Formula & Space group & System & Method & Remark & Result & measured \\
\hline
Ba$_2$SnTiO$_6$ & Fm-3m, cubic & - & PBE0-1/3 & - & computed widest gap near the Fermi level 6.222 eV; computed gap between filled and empty levels 6.222 eV & - \\
CuAg$_4$ & Immm, orthorhombic & - & vdW-DF3-opt1 & - & density of states within about 0.4 eV of the Fermi level 0.274 states/eV per atom & - \\
Pb2FeTaO6 & Amm2 & neutral Pb vacancy, 30-atom cell & PBEsol+DMFT & not the ground state & largest lasting moment of a d shell in the paramagnet 4.613 μB; largest instantaneous moment of a d shell 4.654 μB & - \\
ScPd$_5$Te & P4/mmm, tetragonal & substitutional P impurity at the Te site, sublattice concentration 1/4 & PBEsol+DMFT & - & largest lasting moment of a d shell in the paramagnet 0.017 μB; largest instantaneous moment of a d shell 0.689 μB & - \\
Cd$_2$HgSe$_2$Te & Cm, monoclinic & - & HSE06 hybrid DFT & - & computed band gap 0.76 eV & - \\
CsLiMgS$_2$ & C2/m, monoclinic & substitutional Te impurity at the S site (5-fold site), sublattice concentration 1/12 & PET-OMat-S (machine-learned potential) & - & substitution energy 1.32 eV & - \\
UNi4Zn & F-43m & In substituting for Zn, 1 in 4 & PET-OMat-S (machine-learned potential) & - & substitution energy 0.38 eV & - \\
Ba$_3$ZnN$_2$O & P4/mmm, tetragonal & substitutional Si impurity at the N site, sublattice concentration 1/8 & HSE06 hybrid DFT & - & computed widest gap near the Fermi level 0.875 eV; computed gap between filled and empty levels 0.000 eV; net spin moment of the cell 1 μB; largest spin moment on one atom 0.197 μB & - \\
Ir$_5$In$_2$Sn$_5$ & I4mm, tetragonal & neutral In-on-Ir antisite (9-fold site), vs. pure elements, 36 atoms/cell & MS-B86bl & doubtful: it includes the strain energy of another functional's geometry & defect formation energy 2.10 eV & - \\
InTaOBr$_4$ & C2, monoclinic & nanosheet, layer count 4 & rVV10 & - & computed smallest direct gap 1.314 eV & - \\
Hf5S6Se4 & C2/m & I substituting for Se (site 1 of 2), 1 in 12 & rVV10 & - & computed widest gap near the Fermi level 0.845 eV; computed gap between filled and empty levels 0.000 eV & undoped HfS1.2Se0.8 (alloy, CdI2-type layered hexagonal, P-3m1): band gap 1.66 eV (300 K, optical absorption) \\
Ge$_3$SiC (010) & Cm, monoclinic & 3.7 Å thin film & r2SCAN meta-GGA & - & mean distance to the nearest neighbour 2.055 Å; distance between the film's outermost nuclei 3.766 Å; shortest distance between two atoms 1.805 Å & - \\